Calculated properties

We ran PBEsol+SOC on HfZrCoSi2 [I-4m2] and found that its magnetic moment is 0.20 μB/atom. We ran HSE06 on ZnO and found that its volume is 11.9 Å³/atom. Experimentally, it has a volume of 11.90 Å³/atom (298 K, diffraction). We ran r²SCAN+D3(BJ)-ATM on Mg$_{4}$ZnSn$_{3}$(110) [P4/mmm, no. 123] (11.3 Å thick layer) and found that its density of states within about 0.2 eV of the Fermi level is 0.405 states/eV per atom. When a neutral Ti vacancy ($\mathrm{Vac_{Ti}}$) in Ti$_{2}$VSi$_{6}$ [C222, no. 21] (36 atoms per supercell) is calculated with HSE06, the density of states within about 0.4 eV of the Fermi level is 0.290 states/eV per atom. We ran MS-B86bl on Pt12SiGe3 [P-42m] (remark: doubtful: it includes the strain energy of another functional's geometry) and found that its formation energy is -0.38 eV/atom. We ran BEEF-vdW on a neutral Ga-on-Zn antisite in Ti2ZnGa [P4/mmm] (32-atom cell, from the pure elements) (remark: doubtful: it includes the strain energy of another functional's geometry) and found that its formation energy is -0.50 eV. When a neutral S vacancy ($\mathrm{V_{S}}$) (next to 3 Cr) in TaCr$_{3}$S$_{8}$ [R-3m, no. 166] (24 atoms per supercell) is calculated with PBEsol+DMFT, the largest lasting moment of a d shell in the paramagnet is 2.775 μB and the largest instantaneous moment of a d shell is 3.116 μB. When a neutral Nb vacancy ($\mathrm{V_{Nb}}$) (next to 4 Ge, 2 Nb, 4 Si and 2 Ti) in Ti$_{4}$Nb$_{4}$Si$_{5}$Ge$_{3}$ [Pm, no. 6] (32 atoms per supercell) is calculated with optB86b-vdW, the density of states within about 0.4 eV of the Fermi level is 0.637 states/eV per atom. We ran LDA on Si substituting for P in NaAlPO4F [C2/c] (1 in 4) and found that its net spin moment of the cell is 1 μB and its largest spin moment on one atom is 0.330 μB. We ran r²SCAN on Ti$_{2}$Rh(001) [Cmcm, no. 63] (8.7 Å thick layer) and found that its density of states within about 0.2 eV of the Fermi level is 1.051 states/eV per atom. We ran LDA on a neutral Pb vacancy ($\mathrm{V_{Pb}}$) (4-fold site) in PbZnS$_{2}$ [P3m1, no. 156] (32-atom supercell, elemental reference states) (remark: doubtful: it includes the strain energy of another functional's geometry) and found that its formation energy is 2.24 eV. When Zn4O3S [I-42m] is calculated with PBEsol, the calculated widest gap near the Fermi level is 0.767 eV and the calculated gap between filled and empty levels is 0.767 eV.